- Hf1 Nb1 O8 W2 in C2/m: MS2 (remark: doubtful: it includes the strain energy of another functional's geometry) ΔH$_f$ -2.40 eV/atom
- NiPdGe2 in Pmn21, -1.5% biaxial strain in the (001) plane: r²SCAN maximum first-shell Ni–neighbour separation r$_{max}$ 2.933 Å, ε$_⊥$ (normal to the (001) plane) 1.709 %
- rammelsbergite (nickel diarsenide) in Pnnm, (001) plane strained biaxially by +1.6%: PBEsol maximum first-shell Ni–neighbour separation r$_{max}$ 2.381 Å, ε$_⊥$ (normal to the (001) plane) -1.710 %
- SC16 aluminium arsenide: GFN1-xTB (tight binding) atomic volume 19.4 Å³/atom [lab value: AlAs (F-43m): volume = 22.67 Å³/atom (diffraction)]
- LiNbO3-type ZnGeO3 in R3c, +2% biaxial strain in the (0001) plane, other dimensions held: PBEsol direction-averaged hole mass m$_h$ (harmonic mean) 3.036 mₑ, total energy per atom referenced to zero strain 12.02 meV/atom, average in-plane normal stress (+ tensile, − compressive) 10.08 GPa
- Hf2 N4 Nb1 Ti1 in Cmmm, (001) plane strained biaxially by +0.5%: PBE DOS within ~0.2 eV of E$_F$ 0.405 states/eV per atom
- Ge1 Ni4 Si3 in R3: PBE atomic volume 12.0 Å³/atom
- CsCl-type rhodium aluminide: AM05 bulk modulus 212 GPa
- Ge1 O2 Sn1 in P4/nmm, +3% biaxial strain in (001), no Poisson relaxation: LDA theoretical E$_{gap}$ 1.09 eV
- H7 Mg3 Re1 in P6$_3$/mmc: PET-OMat-S (machine-learned potential) ΔH$_f$ -0.26 eV/atom
- Ge1 Si3 in Pmn2$_1$, (001) plane strained biaxially by +0.75%: HSE06@PBE theoretical E$_{gap}$ 0.95 eV
- B1 cadmium monoxide: LDA bulk modulus 163 GPa [lab value: bulk modulus = 148 GPa (monteponite, isothermal)]
- BaSrTi2O6 in Pmm2, +2.25% uniaxial strain along [100]: CHGNet 0.3.0 (machine-learned potential) total energy per atom referenced to zero strain 3.549 meV/atom, stress along the uniaxial loading direction (positive for tension) 3.815 GPa
- Cd2HfZrO6 in P4/mmm: PBE theoretical density 7.000 g/cm^3, mean nearest-neighbour (NN) spacing 2.228 Å, cell parameter a 4.122 Å, length of lattice vector c 8.246 Å, Cd-site bond length averaged over the 12 nearest neighbours 2.915 Å
- B2 N1 P1 in P$\bar{4}$m2: PBE+D3 atomic volume 8.7 Å³/atom
- In2PAs in Pmn21: PBEsol+D3(BJ) atomic volume 25.8 Å³/atom
- Sn3SiO8 in Cmmm, +3% biaxial strain in the (100) plane, other dimensions held: PBE0@PBE theoretical direct band gap 2.886 eV
- hafnium nitride bromide in R$\bar{3}$m, cell parameters taken from HfNCl: LDA electron effective mass 0.92 mₑ
- titanium orthosilicate in P2: PBEsol+U theoretical direct band gap 4.332 eV
- Mo3 S8 W1 in Imm2, shear strain of +1.8% between the [100] and [001] directions: GFN1-xTB (tight binding) (remark: doubtful: it relaxed to a cell whose proportions differ from the given one's by over 8%) direction-averaged hole mass m$_h$ (harmonic mean) 0.944 mₑ, total energy per atom referenced to zero strain 1.077 meV/atom, τ 1.095 GPa
- Al2 O5 Si1 in Cmcm: PBEsol E − E(Pnma) 58.81 meV/atom
- C1 Eu1 Mn2 Si1 in Cmcm: PBE+U total magnetic moment per atom 0.76 μB/atom
- wurtzite indium monophosphide in P6$_3$mc: HSE06 theoretical direct band gap 1.397 eV [lab value: InP (P63mc): band gap = 1.42 eV (nanostructure, 300 K, photoluminescence)]
- mercury(II) sulfide in P3$_1$21, at a pressure of 4 GPa: PBEsol cell parameter a 3.812 Å, length of lattice vector c 9.318 Å, theoretical density 9.885 g/cm^3, volume change -5.113 % [lab value: HgS (alpha, P3121) at ambient pressure: density = 8.1 g/cm³ (298 K); HgS (cinnabar, P3121) at ambient pressure: a = 4.15, c = 9.51 Å]